DFT results

At the PBEsol level, rhombohedral InGaNAs in R3m, #160 shows a lattice constant a of 3.606 Å and a lattice constant c of 19.86 Å. According to PBE, a F-for-O substitution (F_O) (next to 1 Ga and 3 Zn) in rhombohedral InGaZnO₄ in R3m, #160 (3.57% F doping) has a lattice constant a of 3.368 Å, a lattice constant c of 26.37 Å, a mean distance from the doped site to its 4 nearest neighbours of 2.233 Å and a change in volume per atom of 1.260 %. At the PBE level, a Sc-for-Ti substitution (Sc_Ti) in cubic Ba₂ZrTiO₆ in Fm-3m, #225 (substitution level 1/4) shows a lattice constant a of 8.313 Å, a mean distance from the doped site to its 6 nearest neighbours of 2.103 Å and a change in volume per atom of 1.897 %. At the r²SCAN+rVV10 level, a Sb-for-Mo substitution (Sb_Mo) in hexagonal NbMoS₂Se₂ in P-6m2, #187 (substitution level 1/4) shows a lattice constant a of 3.406 Å, a lattice constant c of 12.47 Å, a mean distance from the doped site to its 6 nearest neighbours of 2.679 Å and a change in volume per atom of 3.737 %. According to PBEsol, rhombohedral Sn₂Si₃C₅ in R3m, #160 has a lattice constant a of 3.274 Å and a lattice constant c of 40.38 Å. At the r2SCAN level, a Ga-for-Si substitution (Ga_Si) (site 3 of 4) in tetragonal SnSi₇ in P-4m2, #115 (3.57% Ga doping) shows a lattice constant a of 3.933 Å, a lattice constant c of 11.27 Å, a mean distance from the doped site to its 4 nearest neighbours of 2.402 Å and a change in volume per atom of 0.401 %. According to PBE, C54 TiGe2 in Fddd has a lattice constant a of 5.066 Å, a lattice constant b of 8.653 Å, a lattice constant c of 8.829 Å, a density of 6.628 g/cm³, a mean distance to the nearest neighbour of 2.640 Å and a shortest distance between two atoms of 2.640 Å. In the lab, it shows a = 8.611, b = 5.031, c = 8.789 Å (powder XRD, on the paper's own axes) and a density of 6.69 g/cm³ (TiSi2 type, X-ray). According to PBEsol, Si substituting for B (next to 5 B and 1 C) in rhombohedral B4C in R-3m (2.08% Si) has a lattice constant a of 5.650 Å, a lattice constant c of 12.14 Å, a mean distance from the doped site to its 6 nearest neighbours of 1.952 Å and a change in volume per atom of 1.872 %. According to r2SCAN, an O-for-F substitution (O_F) in cubic CaF₂ in Fm-3m, #225 (substitution level 1/16) has a lattice constant a of 5.462 Å, a mean distance from the doped site to its 4 nearest neighbours of 2.382 Å and a change in volume per atom of 0.633 %. According to PBE+D3(BJ), hexagonal WMoSe₄ in P-6m2, #187 (-1.2% biaxial strain in the (0001) plane) has a lattice constant a of 3.240 Å and a lattice constant c of 12.80 Å. According to r2SCAN, orthorhombic CoNi₃ in Cmmm, #65 has a lattice constant a of 4.900 Å, a lattice constant b of 7.056 Å and a lattice constant c of 2.450 Å. According to PBE, an In-for-Sn substitution (In_Sn) in monoclinic Na₆Sn₂S₇ in C2/c, #15 (substitution level 1/4) has a lattice constant a of 9.412 Å, a lattice constant b of 10.84 Å, a lattice constant c of 15.36 Å, a mean distance from the doped site to its 4 nearest neighbours of 2.479 Å and a change in volume per atom of -0.658 %.